Simulation summary

## C4Cl4S3 in P-1, #2, pressure: 3 GPa
rVV10 results
hole effective mass m_h* harmonically averaged over directions: 3.244 m0

## GaAl6NAs6 in Cm, +2.4% uniaxial strain along [100]
B1WC results
computed direct band gap: 1.064 eV

## CaPbGe2O6 in Fm-3m, #225
GGA-PBEsol results
E_form: -1.86 eV/atom

## K2SnCl4I2 in I4/mmm, #139, same cell size and shape as Rb2SnCl4I2
evGW0@r2SCAN results
computed direct band gap: 4.014 eV
median optical transition energy: 10.65 eV

## C5H4N2O3S2 in P-1, #2, pressure: 4 GPa
r2SCAN+rVV10 results
computed VBM–CBM gap: 1.97 eV

## AuAg4CuSn4 in Pm, at 2 GPa
GGA-PBEsol results
density of states within about 0.2 eV of the Fermi energy: 0.316 states/eV per atom

## Ti2WMoCo8 in P3m1, #156, pressure: 1.5 GPa
MACE-MPA-0 (machine-learned potential) results
volume per atom: 12.2 A^3/atom

## VRh3 in Pm-3m, #221, +1.6% (111) biaxial strain
TM results
volume per atom: 13.8 A^3/atom
measured: unstrained VRh3 (Pm-3m): volume = 13.66 Å³/atom (diffraction)